First-principles data

With DFT (r2SCAN), we obtain for anti-La2O3-type magnesium nitride a calculated bandgap energy of 2.34 eV. When Mg3N2 (anti-bixbyite, Ia-3) is measured, the band gap is 2.8 eV.
Calculations on Sr11Sb10 (Immm) with r2SCAN+rVV10 yield a volume of 34.0 Å3/atom. When Sr11Sb10 (I4/mmm) is measured, the volume is 33.36 Å³/atom (130 K, diffraction).
With DFT (r2SCAN), we obtain for La8Ir24Ga15Bi (Cmm2, No. 35) a bulk modulus B0 of 179 GPa.
Calculations on Co2O(AsO4) (I41/amd, No. 141) with DFT (r2SCAN) yield a calculated bandgap energy of 0.00 eV.
With r2SCAN+rVV10, we obtain for the Ba2Cd(001) surface (I4/mmm, No. 139) a vacuum work function of 2.64 eV.
Calculations on Hg3BeSe4 (I-42m, No. 121) with DFT (r2SCAN) yield a formation energy from the elements of -0.40 eV/atom.
With DFT (r2SCAN), we obtain for interstitial Se in akimotoite (MgSiO3) (R-3) a single-atom selenium binding energy in the host of -8.69 eV, an excess volume of the cell with one added Se atom over the pristine cell of 33.0 Å³ and a Se-induced change in net cell magnetic moment (one atom added) of 0.00 μ_B.
With hybrid DFT (HSE06), we obtain for NaGeSbO5 (C2/c, No. 15) a calculated direct band gap of 4.16 eV, a calculated energy gap including spin-orbit interaction of 4.16 eV, a mass per unit volume of 4.97 g cm⁻³ and a formation energy ΔEcp relative to the most competing phases of -23 meV per atom.